the gas-phase dissociative ionization e⁻ + InMe(OH) → In(OH) + CH3⁺ + 2 e⁻ was studied in CCSD(T)//ωB97X-D3(BJ) (remark: not checked against measurements), where its 0 K thermochemical threshold energy equals 10.39 eV.
Within HSE06 ΔSCF, a Zn atom (bonded to 5 O at 2.00 to 2.28 Å; 3.8 Å into the amorphous InGaZnO4 from the interface) in a stack of amorphous HfO₂ film on amorphous InGaZnO₄ (remark: atoms' shifts narrowly missed their lab check; one small model of the interface) is found to have a Zn 2p core-electron binding energy shift (ΔCEBE), with the a-InGaZnO₄ interior average set to zero of 0.15 eV.
Within scalar-relativistic ωB97M-V, the He + Ca system (two neutral atoms in free space) (lowest electronic state found, relative to the separate atoms) (remark: not checked against measurements) is found to have an interatomic potential at 2 Å of 0.796 eV, an interatomic potential at 2.2 Å of 0.562 eV, an interatomic potential at 2.4 Å of 0.409 eV, an interatomic potential at 2.6 Å of 0.294 eV, an interatomic potential at 2.8 Å of 0.206 eV and an interatomic potential at 3 Å of 0.140 eV.
Within RPBE, Ir_3/ZrN(100) (clean surface) (unreacted with the surface) (remark: the same calculation in r2SCAN+rVV10 missed its lab check; the program warned about an electronic state) is found to have an energy of the heaped or upright form less the flat-lying form of -0.58 eV.
Within DFT-r2SCAN, an O atom (bonded to 1 In, 1 Ga and 1 Zn; 3.08 Å from the defect) at an O vacancy holding one H (charge -1; as H on metal; the missing O was bonded to 1 Ga and 2 Zn; nearest metals Zn at 1.6 Å, Ga at 1.7 Å, Zn at 2.1 Å, Zn at 2.8 Å and Zn at 3.7 Å) in InGaZnO₄ (amorphous, low density, 5.24 g/cm³) (remark: such values missed their lab check; a learned potential made the glass; it may ionize in a larger cell; metals trap two of the electrons, and in HSE06 such forms are almost never as stable as charge +1) is found to have a nuclear quadrupole coupling constant C_Q of ¹⁷O of 4.33 MHz and an electric field gradient asymmetry parameter of 0.47.
Within LAK on r2SCAN geometries, an In atom (bonded to 4 O at 2.02 to 2.11 Å) in amorphous In-Ga-Zn-O (In:Ga:Zn = 3:1:1) (defect-free, quenched sample 3) (remark: such values missed their lab check, which had only other elements; a learned potential made the glass) is found to have a nuclear quadrupole interaction constant C_Q(¹¹⁵In) of 218 MHz.
(Be, Si)-codoped w-AlN with Be on 16.7% and Si on 16.7% of cation sites (stress-free, one quasi-random Al32Be8Si8N48 cell, single domain) was studied in DFT-HSE06 (remark: the same calculation in r2SCAN+rVV10 missed its lab check), where its piezoelectric charge constant d33 equals 4.3 pm/V, its piezoelectric charge constant d31 equals -1.6 pm/V, its piezoelectric charge constant d15 equals -1.5 pm/V and its effective piezoelectric coefficient d33,f of a clamped film along c equals 3.38 pm/V.
One Ar atom in Nb₂O₅ (amorphous) (at one cell's lowest site, centred 2.61 Å from the nearest atom of the undisturbed glass, closest contact Ar to O 2.77 Å, at rest) was studied in r2SCAN+rVV10 (remark: a learned potential made the glass), where its highest harmonic normal-mode frequency of the gas species with the glass network fixed equals 170 cm^-1, its 2nd highest harmonic frequency of the guest (host atoms fixed) equals 130 cm^-1 and its 3rd highest harmonic frequency of the guest (host atoms fixed) equals 110 cm^-1.
Within DFT-r2SCAN, Sc1 Sn2 in I4₁/amd, no. 141 is found to have a lattice parameter a of 4.240 Å and a c-axis length of 31.440 Å. When it is measured, a = 4.233, c = 31.039 Å (293 K).
rock salt AlN with Er on 16.7% of the cation sites (stress-free, one quasi-random Al40Er8N48 cell) was studied in r2SCAN+rVV10, where its effective coordination number of Al equals 5.6, its mean bond length of aluminum atoms equals 2.051 Å, its effective coordination number of Er equals 5.8, its mean bond length of erbium atoms equals 2.247 Å, its effective coordination number of N equals 5.4 and its mean bond length of nitrogen atoms equals 2.073 Å.
Within r2SCAN+rVV10, a free-standing (001) film of 6 cation layers cut from polar orthorhombic (Pca21) ZrO2 (polar axis c, with 1 × (O added as a peroxide) on each face per 27 Å² cell, faces named by its polarization as cut) (remark: not checked against measurements; the film left that phase as it relaxed, and what it became depends on the search) is found to have an interlayer separation Δz between cation planes 1 and 2 (plane 1 at the positive polar surface) of 2.646 Å, an interlayer separation Δz between cation planes 2 and 3 (plane 1 at the positive polar surface) of 2.654 Å, an interlayer separation Δz between cation planes 3 and 4 (plane 1 at the positive polar surface) of 2.651 Å, an interlayer separation Δz between cation planes 4 and 5 (plane 1 at the positive polar surface) of 2.657 Å and an interlayer separation Δz between cation planes 5 and 6 (plane 1 at the positive polar surface) of 2.643 Å.
Within DFT-r2SCAN, a Zn atom (bonded to 4 O; 2.47 Å from the defect) at interstitial H (charge +1; as a hydroxyl; nearest metals Zn at 2.5 Å, Zn at 2.5 Å, In at 2.7 Å, Ga at 2.9 Å and Zn at 3.0 Å) in amorphous In-Ga-Zn oxide (In:Ga:Zn = 1:3:6) (remark: such values missed their lab check; a learned potential made the glass; the structure isn't a minimum in HSE06; the sign means little, as η is near 1) is found to have a zinc-67 quadrupolar coupling C_Q of -26.1 MHz and an electric field gradient asymmetry parameter of 0.97.
Within DFT-r2SCAN, a Li interstitial in Si (in the lowest form on its migration path) (remark: this method missed its lab check) is found to have a one third of the trace of the isotropic elastic dipole tensor, Tr(P)/3, in the +1 charge state with the Fermi energy at the valence-band edge (positive if the defect expands the lattice) of 3.9 eV.
Within RPBE, O solute at the (112̄1)[11̄00] symmetrical tilt grain boundary in hcp Ru (one solute atom per 0.84 nm²) (remark: the same calculation in r2SCAN missed its lab check) is found to have a solute trapping energy at the most stable trap site relative to an interstitial site in bulk Ru, negative if trapped of -0.56 eV.
Within ωB97M-V//r2SCAN+rVV10, the reaction O-[C3H9Si]* + Ru(EtCp)2 → O-Ru(EtCp)* + [C3H9Si]EtCp (Ru(EtCp)2 = bis(ethylcyclopentadienyl)ruthenium) at a full inhibitor layer of (dimethylamino)trimethylsilane (bound by SiMe3(NMe2) + H* → SiC3H9* + C2H7N; 2.0 per nm²) on β-Si₃N₄(0001) with 6.0 OH/nm² and 6.0 NH/nm² (1.50 nm² cell) (remark: not checked against measurements; from a constrained structure, not a true saddle; the slab has a lower form) is found to have a transition-state level, with the zero of energy at the separated reactants of 4.74 eV and an activation energy Ea referenced to the adsorbed state of 5.48 eV.
the step in which adsorbed Mo(OH)Cl₃ and adsorbed H react to give adsorbed MoCl₃ and adsorbed H₂O on Mo(110) was studied in harmonic transition-state theory on rev-vdW-DF2 (remark: this method missed its lab check on barriers; only an estimate, as no saddle converged; further bonds break past the saddle), where its lg(kf/s⁻¹) at 200 °C, site-normalised, unit coverages equals -6.4, its lg(kf/s⁻¹) at 300 °C, site-normalised, unit coverages equals -2.6, its lg(kf/s⁻¹) at 400 °C, site-normalised, unit coverages equals 0.1 and its base-10 logarithm of the per-site reverse rate constant in s⁻¹ at 300 °C and unit coverages equals 13.1.
In1 Pt1 Sr1 in Pnma, no. 62 (r2SCAN structure, axes b < a < c) was studied in LAK + Boltzmann transport with a constant relaxation time (remark: the same calculation in r2SCAN missed its lab check on Hall coefficients for a constant mean free path; so anisotropic that a polycrystal's value can lie far from the mean), where its ordinary low-field Hall coefficient RH for B ∥ a at 295 K (negative for electrons) equals 5.82 ×10⁻¹⁰ m³/C, its ordinary Hall effect (OHE) coefficient in a weak b-axis magnetic field at 295 K (negative for electrons) equals -0.578 ×10⁻¹⁰ m³/C, its initial slope dρ_H/dB of the ordinary Hall resistivity at 295 K for B ∥ c (negative if electron-like) equals 2.92 ×10⁻¹⁰ m³/C and its direction-averaged ordinary low-field Hall coefficient RH at 295 K (negative for electrons) equals 2.72 ×10⁻¹⁰ m³/C.
Within transition-state theory on CCSD(T)//PBE0-D3(BJ), the gas-phase reaction Te(iPr)2 + H2O → Te(iPr)(OH) + C3H8 (remark: not checked against measurements; the barrier from the reactants' complex may be much higher) is found to have a log10 of the rate per molecule in s⁻¹ at a co-reactant partial pressure of 100 Pa and 200 °C of -25.4, a log10 of the rate per molecule in s⁻¹ at a co-reactant partial pressure of 100 Pa and 300 °C of -20.4 and a log10 of the rate per molecule in s⁻¹ at a co-reactant partial pressure of 100 Pa and 400 °C of -17.0.
Within transition-state theory on HSE06-D3(BJ)//r2SCAN+rVV10, the reaction Hf(NMe2)4 → HfC8H24N4(H)* (in which the surface's O-H bond parts, with what it took from the surface in brackets; Hf(NMe2)4 = tetrakis(dimethylamido)hafnium) at a full inhibitor layer of 1,2,4-triazole (bound by triazole + OH* → C2H2N3* + H2O; 4.2 per nm²) on amorphous HfO₂ with 6.7×10¹⁴ OH/cm² (1.19 nm² cell, gas at 10 Pa) (remark: not checked against measurements; one patch of a glass that a learned potential made; the product can fall back, so it assumes a further step that takes 1 s; with estimated vibrations) is found to have a lg(r_net / s⁻¹) per site, competing pathways excluded, T = 150 °C of 0.7, a lg(r_net / s⁻¹) per site, competing pathways excluded, T = 250 °C of -3.4 and a lg(r_net / s⁻¹) per site, competing pathways excluded, T = 350 °C of -6.2.
Within DFT-r2SCAN, a substitutional Cr impurity at the B site in cubic BAs (charge +1, 2 unpaired electrons) is found to have a Cr displacement from the ideal lattice site of 0.00 Å.
Within BEEF-vdW on rescaled rev-vdW-DF2 geometries, As substituting for one Mo atom at a depth of 1.7 Å in Si-terminated hexagonal MoSi₂(101̄1) (As relaxes off the site) (remark: the same calculation in rev-vdW-DF2 missed its lab check on pure metals; metastable, as the impurity lies lower away from the site) is found to have a substitution energy of As for Mo (As referenced to gas-phase AsH₃ minus 3/2 H₂, Mo to solid Mo) of 1.31 eV and an energy of the impurity at this site relative to the same kind of site 4.6 Å deep (negative means more stable here) of -2.89 eV.
Pr-substituted polar orthorhombic HfO₂ with Pr on 12.5% of cation sites and 3.12% of the O sites vacant to compensate it (stress-free, one quasi-random Hf28Pr4O62 cell) was studied in DFT-PBEsol (remark: not checked against measurements; the polar phase is strongly distorted), where its lattice parameter a equals 5.228 Å, its unit-cell dimension along the b axis equals 5.092 Å and its unit-cell parameter c equals 5.143 Å.
Within a mean-field microkinetic model on r2SCAN+rVV10//rev-vdW-DF2 (worse than guessing on published processes), thermal ALD of RhAl on Al/Rh-terminated RhAl(110) from Rh(C2H4)2Cp, then Al(N(CH3)2)3, then H2 (doses: 10 Pa for 2 s then 100 Pa for 10 s then 100 Pa for 10 s, with 5 s purges) (remark: this model missed its lab check; the model has no sink for the precursor's carbon, so any that stays limits growth; no sign that the precursor is stable) is found to have a maximum deposition temperature within the ALD window, scanned from 50 to 400 °C of 325 °C.
An In atom (with a share of the trapped electrons; neighbours O at 2.20, 2.28, 2.29 and 2.31 Å; nearest metal Zn at 2.73 Å; 1.7 Å from the defect) at an O vacancy holding one H (charge -1; as H on metal; the missing O was bonded to 3 In and 1 Zn; nearest metals In at 1.7 Å, Zn at 2.0 Å, Zn at 2.2 Å, Zn at 2.7 Å and Zn at 3.0 Å) in amorphous In-Zn oxide (In:Zn = 1:3) was studied in DFT-r2SCAN (remark: such values missed their lab check, which had only other elements; a learned potential made the glass; it may ionize in a larger cell; metals trap two of the electrons, and in HSE06 such forms are almost never as stable as charge +1), where its nuclear quadrupole interaction constant C_Q(¹¹⁵In) equals -203 MHz and its electric field gradient asymmetry parameter equals 0.54.